Simulation summary

## InGaAl2P4 (Amm2)
PBEsol+D3(BJ) results
remark: doubtful: it includes the strain energy of another functional's geometry
formation energy per atom: -0.36 eV/atom

## K2GaScO4 (P2/m)
HISS+SOC results
bulk elastic modulus: 123 GPa

## V2S5 (P21/m), +1% biaxial strain in the (001) plane, other dimensions held
TPSSh results
calculated minimum vertical band gap: 0.422 eV

## NbW2 (Fd-3m)
mBEEF results
volume: 16.9 Å³/atom

## HfNb2S6 (P-31m)
rVV10 results
density of states within about 0.2 eV of the Fermi energy: 0.589 states/eV per atom
polycrystalline shear modulus in the Voigt-Reuss-Hill approximation: 29.06 GPa
modulus of elasticity (Hill average): 71.82 GPa
C11: 144.9 GPa
C12: 33.55 GPa
C13: 13.14 GPa

## CsYTe2 (P-3m1)
SCAN+rVV10 results
directionally averaged hole effective mass (harmonic mean): 0.366 m₀

## Fe2CoGe (P4/mmm), (100) plane strained biaxially by +1%
HISS results
magnetization M: 2.01 μB per atom
experiment: unstrained Fe2CoGe (F-43m): saturation moment per atom 1.25 μB (polycrystal, 5 K, SQUID magnetometry at 5 T)

## Y2RuPdZn (Imm2)
r2SCAN results
formation energy per atom: -0.62 eV/atom

## Li2CO3 (P63/mcm)
TASK results
calculated band gap E_g: 5.38 eV
experiment: Li2CO3 (C2/c): optical gap 7.5 eV (roughly, between 7.1 and 7.6 eV by the onset's assumed shape, at 295 K, by reflection electron energy loss spectroscopy)

## Zr5TaPd2Zn4 (I4/mmm)
r2SCAN results
calculated band gap E_g: 0.00 eV

## Ti3Mo2Pt (P4/mmm)
r2SCAN results
volume: 15.7 Å³/atom

## GeSb2S2Te2 (R3m)
optB88-vdW results
lowest zone-center optical phonon frequency (negative if imaginary): 28.50 1/cm